Within DFT-PBEsol, BeCdSeTe [No. 156] is found to have a shear modulus (VRH average) of 20.38 GPa, a Young's modulus E in the Hill approximation of 53.84 GPa, a C11 of 67.71 GPa, a C12 of 35.08 GPa and a C13 of 33.92 GPa.
Within PET-OMAD-S (machine-learned potential), PSbSc2 [No. 123] is found to have a shear modulus (VRH average) of 45.65 GPa, a Young's modulus E in the Hill approximation of 116.3 GPa, a highest zone-center phonon frequency of the computed cell of 290.2 cm-1, an excess enthalpy over a mechanical mixture of Fm-3m ScSb and Fm-3m ScP of 125.9 meV atom⁻¹, an isotropic Poisson ratio (VRH) of 0.273 and a polycrystalline longitudinal sound velocity of 5.580 km/s.
Within MACE-MPA-0 (machine-learned potential), CuRuTi2 [No. 123] is found to have a shear modulus (VRH average) of 55.43 GPa, a Young's modulus E in the Hill approximation of 147.3 GPa, a C11 of 226.4 GPa, a C12 of 125.1 GPa, a C13 of 114.5 GPa and a C33 of 160.2 GPa.
Within PET-OMAD-S (machine-learned potential), B2 GaRh [No. 221] is found to have a shear modulus (VRH average) of 62.34 GPa, a Young's modulus E in the Hill approximation of 168.4 GPa, a C11 of 241.1 GPa, a C12 of 161.4 GPa, a C44 of 84.15 GPa and an isotropic Poisson ratio (VRH) of 0.351.
stishovite (SiO2) [P42/mnm] was studied in PET-OMAD-S (machine-learned potential), where its shear modulus (VRH average) equals 203.4 GPa, its Young's modulus E in the Hill approximation equals 491.7 GPa, its C11 equals 401.3 GPa, its C12 equals 190.9 GPa, its C13 equals 179.9 GPa and its C33 equals 687.0 GPa. Measurements on it find a shear modulus of 220 GPa (ultrasonic sound velocities), a Young's modulus of 536.16 GPa (stishovite, 298 K, isotropic aggregate average from single-crystal elastic constants), a C11 of 453 GPa (stishovite (rutile structure), 298 K), a C12 of 211 GPa (stishovite (rutile structure), 298 K), a C13 of 192 GPa (single crystal, Brillouin scattering) and a C33 of 776 GPa (stishovite (rutile structure), 298 K).
Within PET-OMAD-S (machine-learned potential), Li2PdSb [No. 216] is found to have a shear modulus (VRH average) of 26.99 GPa, a Young's modulus E in the Hill approximation of 71.85 GPa, a C11 of 81.18 GPa, a C12 of 65.68 GPa, a C44 of 57.91 GPa and an isotropic Poisson ratio (VRH) of 0.331.
Within SevenNet-0 (machine-learned potential), AlB2N2P [No. 119] (remark: doubtful: it relaxed to a cell whose proportions differ from the given one's by over 8%) is found to have a shear modulus (VRH average) of 83.35 GPa, a Young's modulus E in the Hill approximation of 218.8 GPa, a C11 of 321.8 GPa, a C12 of 83.04 GPa, a C13 of 150.8 GPa and a C33 of 356.1 GPa.
NaSbTe2 [R-3m] was studied in PET-OMAD-S (machine-learned potential), where its shear modulus (VRH average) equals 16.23 GPa, its Young's modulus E in the Hill approximation equals 41.35 GPa, its C11 equals 56.57 GPa, its C12 equals 20.34 GPa, its C13 equals 19.14 GPa and its C33 equals 45.08 GPa.